Computed values

chalcopyrite AgAlSe$_{2}$ was studied in GW (G0W0 from HSE06), where its computed smallest direct gap equals 2.612 eV. Measurements on it find a band gap of 2.55 eV.

Within hybrid DFT (HSE06), ZrSiC$_{2}$ [Pmc2$_{1}$] is found to have a computed smallest direct gap of 0.855 eV.

C10H8Br2F2N2Pt [P-1] (at 0.5 GPa) was studied in HSE06+D3(BJ), where its computed smallest direct gap equals 3.442 eV and its hole mass (harmonic mean over directions) equals 3.676 m_e.

Within GW (G0W0 from HSE06), MgGaF5 [C2/c] (-3.6% biaxial strain in the (100) plane) is found to have a computed smallest direct gap of 10.91 eV.

Within hybrid DFT (HSE06), Cu$_{2}$SiSe$_{3}$ [Cc] (+1.5% isotropic strain within the (010) plane) is found to have a computed smallest direct gap of 1.332 eV.

Within DD-PBE0+SOC, C4H6I2N2Zn [Cmcm] (at 8 GPa) is found to have a computed smallest direct gap of 4.929 eV.

Within r2SCANh, Pb$_{2}$ZnS$_{2}$Se [Cmc2$_{1}$] (in the Cd$_{2}$ZnS$_{2}$Se lattice) is found to have a computed smallest direct gap of 1.628 eV.

Within HSE12, CdP$_{2}$ [Pna2$_{1}$] (-1% isotropic strain within the (100) plane) is found to have a computed smallest direct gap of 2.799 eV. As measured, unstrained CdP2 (P43212) has a band gap of 2.02 eV (single crystal, 293 K).

Within HLE16, BaZn2O3 [Immm] is found to have a computed smallest direct gap of 3.536 eV.

Within DFT (LDA), Pb$_{3}$S$_{2}$Te [Immm] is found to have a computed smallest direct gap of 0.190 eV.

CsPbBr$_{3}$ [P4/mbm] (ε = -3% along [100], all other strain components zero) was studied in DFT (PBEsol), where its computed smallest direct gap equals 1.478 eV.

Within ωB97X, C6H17SbN2O5 [P-1] is found to have a computed smallest direct gap of 9.112 eV.

ilmenite-type ZnGeO$_{3}$ (-1.5% isotropic strain within the (11-20) plane) was studied in mBJ, where its computed smallest direct gap equals 4.660 eV.

Within M11, LaClAt2 [R3m] is found to have a computed smallest direct gap of 7.580 eV.

Within GW (G0W0 from r2SCAN), triclinic Ag$_{2}$Mo$_{2}$O$_{7}$ (+2% biaxial strain in (100), no Poisson relaxation) is found to have a computed smallest direct gap of 3.871 eV. Measurements on unstrained Ag2Mo2O7 (P-1) find a smallest direct gap of 2.71 eV (diffuse reflectance).

HfGeO$_{4}$ [Cmmm] (-3.6% isotropic strain within the (100) plane) was studied in r2SCANh, where its computed smallest direct gap equals 3.341 eV and its median energy of the optical transitions equals 12.03 eV.

AlGa$_{3}$S$_{4}$Br$_{4}$ [Cm] (in the AlGa$_{3}$S$_{4}$I$_{4}$ lattice) was studied in HSE06+D3, where its computed smallest direct gap equals 3.599 eV and its hole mass (harmonic mean over directions) equals 1.563 m_e.

C$_{18}$H$_{4}$F$_{4}$N$_{4}$O$_{4}$ [P-1] was studied in HSE06+D3, where its computed smallest direct gap equals 2.926 eV and its hole mass (harmonic mean over directions) equals 6.077 m_e.

Within hybrid DFT (HSE06), CsCdBiBr$_{6}$ [P-31c] is found to have a computed smallest direct gap of 4.553 eV.

Within HSE06+D3(BJ), C$_{6}$H$_{4}$Br$_{2}$O$_{2}$S [Pc] (+2% biaxial strain in (001), no Poisson relaxation) is found to have a computed smallest direct gap of 4.239 eV and a hole mass (harmonic mean over directions) of 5.770 m_e.

Sn$_{3}$As$_{4}$ [P-43m] (under 2 GPa pressure) was studied in hybrid DFT (HSE06), where its computed smallest direct gap equals 1.212 eV.

BiSbS$_{3}$ [Cc] was studied in hybrid DFT (HSE06), where its computed smallest direct gap equals 1.563 eV.

Au$_{4}$AlGa$_{3}$Te$_{8}$ [P1] was studied in M06-2X, where its computed smallest direct gap equals 4.277 eV.

Within HISS, Li$_{4}$H$_{16}$PN$_{3}$C$_{4}$O$_{12}$ [P1] is found to have a computed smallest direct gap of 8.200 eV.